First-principles data

Formula & Symmetry & System & Theory & Remark & Result & lab value \\
\hline
Mg$_2$Pb$_2$S$_5$Sn & R3m & under 1 GPa & PBEsol & - & lowest Γ-point phonon frequency excluding acoustic modes (imaginary reported as negative) 39.19 cm^-1 & - \\
GaLa$_2$Zn & Pmm2 & - & HSE06 & - & mean atomic volume 27 Å^3/atom & - \\
GeSi$_2$Ta$_2$V & Cmmm & - & r²SCAN+rVV10 & - & mean atomic volume 15 Å^3/atom & - \\
AgAu$_3$Zr$_2$ & P4/mmm & - & PBEsol & without LO-TO splitting & highest optical phonon frequency at Γ 176 cm^-1 & - \\
AgLiO$_6$Ta$_2$ & R3 & - & r2SCAN & - & ρ$_{calc}$ 8.236 g/cm3; average nearest-neighbor distance 1.993 Å; unit-cell edge length a 5.373 Å; c 13.86 Å; average distance from Li to its 6 nearest neighbors 2.227 Å; average distance from Ag to its 6 nearest neighbors 2.533 Å & - \\
AlGa$_3$InN$_5$ & R3m & - & PBEsol & - & electron effective mass m* 0.14 m0 & - \\
Nb2MoPt & Fm-3m & - & PBEsol & - & lowest Γ-point phonon frequency excluding acoustic modes (imaginary reported as negative) 115.4 cm^-1 & - \\
zinc-blende TeZn & - & under 2 GPa & GLLB-SC & - & calculated band-gap energy 2.2 eV & TeZn (F-43m) at ambient pressure: band gap 2.26 eV (298 K) \\
Br$_6$Li$_2$Te & R$\bar{3}$ & - & TASK & doubtful & electron effective mass m* 1.96 m0 & - \\
B2 RhAl & Pm-3m & +2% biaxial strain in the (111) plane, other dimensions held & SCAN & - & average DOS within approximately ±0.2 eV of the Fermi level 0.269 states/eV per atom; Fermi-surface average of v$_F$ 5.590 10⁵ m/s; total energy per atom referenced to zero strain 16.16 meV per atom; average in-plane normal stress (+ tensile, − compressive) 9.717 GPa & - \\
CsVI3 & P63/mmc & - & B3LYP & not the ground state & mean atomic volume 45 Å^3/atom & volume 38.72 Å³/atom (diffraction) \\
S$_8$TiWZr$_2$ & C2/m & - & PET-MAD-S 1.6 (machine-learned potential) & - & mean atomic volume 21 Å^3/atom & - \\
PbSSeSn & P2/m & -1.6% biaxial strain parallel to (010) & PBEsol & - & lowest Γ-point phonon frequency excluding acoustic modes (imaginary reported as negative) -40.72 cm^-1 & - \\
Al$_3$AsInSb$_3$ & Amm2 & - & PBEsol+SOC & - & ΔE$_f$ -0.2 eV/atom & - \\
Ce$_4$Ge$_3$Mn$_4$Si & I4mm & under 20 GPa & MACE-MPA-0 (machine-learned potential) & - & mean atomic volume 16 Å^3/atom & - \\
BaCa$_2$Pb$_3$S$_6$ & C2/m & - & MS0 & - & calculated band-gap energy 2.1 eV & - \\
C$_3$Ta$_2$Zr & P4/nmm & - & WC & - & mean atomic volume 12 Å^3/atom & - \\
AsBa$_2$O$_6$Sc & Fm$\bar{3}$m & - & SCAN & doubtful: it includes the strain energy of another functional's geometry & ΔE$_f$ -2.9 eV/atom & - \\
Ag$_3$Mo$_2$Pt$_3$ & Amm2 & - & PBEsol & - & lowest Γ-point phonon frequency excluding acoustic modes (imaginary reported as negative) 66.71 cm^-1 & - \\
Na$_2$S$_2$Sr & P$\bar{3}$m1 & - & DD-r²SCANH & - & calculated smallest direct gap 4.976 eV & - \\
Al$_2$As$_4$Ba$_2$Ca & C2/m & - & r2SCAN & - & unit-cell edge length a 16.02 Å; b lattice parameter 4.146 Å; c 7.809 Å; ρ$_{calc}$ 4.548 g/cm3; average nearest-neighbor distance 2.700 Å; angle between the a and c axes of the conventional cell 109.8 deg & - \\
CSi$_5$ & I$\bar{4}$m2 & - & r2SCAN & - & ΔE$_f$ 0.2 eV/atom & - \\
Cu$_2$Se$_4$SiZn & I$\bar{4}$2m & - & r2SCAN & - & calculated band-gap energy 0.8 eV & Cu2Se4SiZn (wurtz-stannite, Pmn21): band gap 2.15 eV (indirect, E perpendicular to c, extrapolated to 0 K) \\
In$_2$Pt$_2$Sn & P$\bar{3}$m1 & - & PBEsol & without LO-TO splitting & highest optical phonon frequency at Γ 174 cm^-1 & - \\